Computed values

compound  space group  system  experiment  functional  remark  result
B2 IrAl  Pm-3m  -  -  PBEsol  -  Voigt–Reuss–Hill shear modulus 100.5 GPa; VRH-averaged elastic modulus E 265.6 GPa; stiffness matrix element C11 331.5 GPa; stiffness matrix element C12 208.0 GPa; stiffness matrix element C44 139.2 GPa
CdZnIn4O8  F-43m  -  -  MACE-MPA-0 (machine-learned potential)  -  Voigt–Reuss–Hill shear modulus 49.42 GPa; VRH-averaged elastic modulus E 131.6 GPa; stiffness matrix element C11 178.0 GPa; stiffness matrix element C12 106.7 GPa; stiffness matrix element C44 61.46 GPa; Poisson's ratio ν_H in the Hill approximation 0.332
Sn₂RbAsBr₂  P-6m2  lattice parameters set to RbPb₂AsBr₂ values  -  r2SCAN  -  Voigt–Reuss–Hill shear modulus 10.82 GPa; VRH-averaged elastic modulus E 28.40 GPa; stiffness matrix element C11 34.26 GPa; stiffness matrix element C12 20.05 GPa; stiffness matrix element C13 16.97 GPa; stiffness matrix element C33 52.02 GPa
PbSrSe₂  R-3m  lattice parameters set to CaPbSe₂ values  -  LDA  -  Voigt–Reuss–Hill shear modulus 34.58 GPa; VRH-averaged elastic modulus E 90.10 GPa; stiffness matrix element C11 119.0 GPa; stiffness matrix element C12 40.73 GPa; stiffness matrix element C13 65.52 GPa
Ga4PAs2Sb  Pmm2  -  -  PBE  doubtful  Voigt–Reuss–Hill shear modulus 37.82 GPa; VRH-averaged elastic modulus E 92.41 GPa; Poisson's ratio ν_H in the Hill approximation 0.222; Vickers hardness (empirical model) 5.711 GPa; longitudinal wave velocity of the polycrystalline aggregate 4.626 km/s; polycrystalline transverse sound velocity 2.767 km/s
AlN  -  -  shear modulus = 131 GPa, Young's modulus = 340 GPa (ceramic, 98% AlN), C11 = 410.5 GPa (single crystal, ultrasonic pulse-echo), C12 = 140 GPa (wurtzite, 300 K), C13 = 100 GPa, C33 = 388.5 GPa (single crystal, 300 K)  CHGNet 0.3.0 (machine-learned potential)  -  Voigt–Reuss–Hill shear modulus 69.96 GPa; VRH-averaged elastic modulus E 189.5 GPa; stiffness matrix element C11 314.2 GPa; stiffness matrix element C12 181.6 GPa; stiffness matrix element C13 162.0 GPa; stiffness matrix element C33 309.9 GPa
ZnHgCdSe₃  C222₁  -  -  Stillinger-Weber (force field)  -  Voigt–Reuss–Hill shear modulus 25.08 GPa; VRH-averaged elastic modulus E 65.56 GPa; highest zone-center phonon frequency of the computed cell 306.5 cm-1; configurational energy (Imm2 ordering taken as zero) 0.283 meV/atom; Poisson's ratio ν_H in the Hill approximation 0.307; longitudinal wave velocity of the polycrystalline aggregate 3.714 km/s
wurtzite Si₀.₅Ge₀.₅  P6₃mc  -  -  PET-OMat-S (machine-learned potential)  -  Voigt–Reuss–Hill shear modulus 51.93 GPa; VRH-averaged elastic modulus E 125.4 GPa; total energy with respect to the P3m1 structure 7.98 meV/atom; Poisson's ratio ν_H in the Hill approximation 0.208; Vickers hardness (empirical model) 7.842 GPa; longitudinal wave velocity of the polycrystalline aggregate 6.078 km/s
NiTaSi₄  R-3m  -  -  MACE-MPA-0 (machine-learned potential)  -  Voigt–Reuss–Hill shear modulus 59.94 GPa; VRH-averaged elastic modulus E 157.6 GPa; stiffness matrix element C11 178.6 GPa; stiffness matrix element C12 105.1 GPa; stiffness matrix element C13 105.3 GPa; stiffness matrix element C33 333.4 GPa
RuZrC  P-62m  -  -  PET-OMat-S (machine-learned potential)  -  Voigt–Reuss–Hill shear modulus 132.0 GPa; VRH-averaged elastic modulus E 332.2 GPa; stiffness matrix element C11 403.3 GPa; stiffness matrix element C12 117.3 GPa; stiffness matrix element C13 161.2 GPa; stiffness matrix element C33 377.9 GPa
In₂PCl  R-3m  -  -  PET-OMAD-S (machine-learned potential)  -  Voigt–Reuss–Hill shear modulus 9.20 GPa; VRH-averaged elastic modulus E 25.95 GPa; stiffness matrix element C11 69.66 GPa; stiffness matrix element C12 38.67 GPa; stiffness matrix element C13 37.54 GPa; stiffness matrix element C33 64.55 GPa
ordered Zn₀.₇₅Hg₀.₂₅S₀.₂₅Te₀.₇₅  P3m1  -  -  Stillinger-Weber (force field)  -  Voigt–Reuss–Hill shear modulus 22.00 GPa; VRH-averaged elastic modulus E 59.18 GPa; stiffness matrix element C11 94.97 GPa; stiffness matrix element C12 52.03 GPa; stiffness matrix element C13 45.00 GPa; stiffness matrix element C33 97.52 GPa
Ni₅PtFe₂  P4/mmm  -  -  SevenNet-l3i5 (machine-learned potential)  -  Voigt–Reuss–Hill shear modulus 68.92 GPa; VRH-averaged elastic modulus E 183.3 GPa; stiffness matrix element C11 279.8 GPa; stiffness matrix element C12 95.60 GPa; stiffness matrix element C13 153.4 GPa; stiffness matrix element C33 261.1 GPa
L12 ZrIr3  Pm-3m  -  -  MACE-MPA-0 (machine-learned potential)  -  Voigt–Reuss–Hill shear modulus 164.0 GPa; VRH-averaged elastic modulus E 409.9 GPa; stiffness matrix element C11 423.8 GPa; stiffness matrix element C12 197.5 GPa; stiffness matrix element C44 210.3 GPa; Poisson's ratio ν_H in the Hill approximation 0.250
HfZr2TiN4  Imma  Imma order with 62% unlike pairs  -  PET-OMAD-S (machine-learned potential)  -  Voigt–Reuss–Hill shear modulus 140.2 GPa; VRH-averaged elastic modulus E 352.5 GPa; highest zone-center phonon frequency of the computed cell 582.5 cm-1; configurational energy (Cmmm ordering taken as zero) -5.689 meV/atom
Sn₃ZrS₈  R-3m  -  -  PET-OMat-S (machine-learned potential)  -  Voigt–Reuss–Hill shear modulus 22.95 GPa; VRH-averaged elastic modulus E 56.89 GPa; stiffness matrix element C11 73.69 GPa; stiffness matrix element C12 21.23 GPa; stiffness matrix element C13 15.77 GPa; stiffness matrix element C33 74.81 GPa
Ta2Si3Ge  Amm2  -  -  PET-OMAD-S (machine-learned potential)  -  Voigt–Reuss–Hill shear modulus 105.5 GPa; VRH-averaged elastic modulus E 261.7 GPa; Poisson's ratio ν_H in the Hill approximation 0.240; longitudinal wave velocity of the polycrystalline aggregate 5.637 km/s; polycrystalline transverse sound velocity 3.296 km/s; elastic Debye temperature θ_D 443.4 K
Ga₅N₄As  I-4m2  -  -  PET-MAD-S 1.6 (machine-learned potential)  -  Voigt–Reuss–Hill shear modulus 67.29 GPa; VRH-averaged elastic modulus E 175.4 GPa; stiffness matrix element C11 246.7 GPa; stiffness matrix element C12 83.37 GPa; stiffness matrix element C13 116.4 GPa; stiffness matrix element C33 214.5 GPa
ScBN2  P4/mmm  -  -  PET-OMAD-S (machine-learned potential)  -  Voigt–Reuss–Hill shear modulus 166.5 GPa; VRH-averaged elastic modulus E 403.5 GPa; stiffness matrix element C11 541.7 GPa; stiffness matrix element C12 20.49 GPa; stiffness matrix element C13 140.1 GPa; stiffness matrix element C33 414.0 GPa
rorisite (CaFCl)  P4/nmm  -  -  AM05  -  Voigt–Reuss–Hill shear modulus 28.17 GPa; VRH-averaged elastic modulus E 72.21 GPa; stiffness matrix element C11 98.10 GPa; stiffness matrix element C12 30.13 GPa; stiffness matrix element C13 43.28 GPa
AlCdS₂F  P4/mmm  lattice parameters set to PbAlS₂F values  -  PET-MAD-S 1.6 (machine-learned potential)  -  Voigt–Reuss–Hill shear modulus 40.12 GPa; VRH-averaged elastic modulus E 100.0 GPa; stiffness matrix element C11 116.7 GPa; stiffness matrix element C12 77.43 GPa; stiffness matrix element C13 11.08 GPa; stiffness matrix element C33 160.9 GPa
GeCSi₄N₈  R3m  -  -  PET-OMAD-S (machine-learned potential)  -  Voigt–Reuss–Hill shear modulus 138.8 GPa; VRH-averaged elastic modulus E 341.6 GPa; stiffness matrix element C11 507.3 GPa; stiffness matrix element C12 94.01 GPa; stiffness matrix element C13 63.38 GPa; stiffness matrix element C33 449.4 GPa
Ni₉PtFeMn  Amm2  -  -  SevenNet-0 (machine-learned potential)  -  Voigt–Reuss–Hill shear modulus 58.55 GPa; VRH-averaged elastic modulus E 159.7 GPa
Si₄Ge₅C  R3m  -  -  PET-MAD-S 1.6 (machine-learned potential)  -  Voigt–Reuss–Hill shear modulus 53.91 GPa; VRH-averaged elastic modulus E 134.1 GPa; stiffness matrix element C11 159.1 GPa; stiffness matrix element C12 51.80 GPa; stiffness matrix element C13 42.64 GPa; stiffness matrix element C33 192.5 GPa